DFT results

YLuTaNbO8 in P2
functional: LDA
computed bandgap: 3.52 eV

lead hafnate (PbHfO₃) in P4mm
functional: vdW-DF-cx
computed bandgap: 2.30 eV
measured: PbHfO3 (perovskite, Pbam): band gap = 3.4 eV (optical measurement)

PdSiV in P6̄2m
functional: vdW-DF-C09
remark: not the ground state
computed bandgap: 0.00 eV

BaO₆SrZr₂ in P4/mmm
functional: WC
computed bandgap: 3.14 eV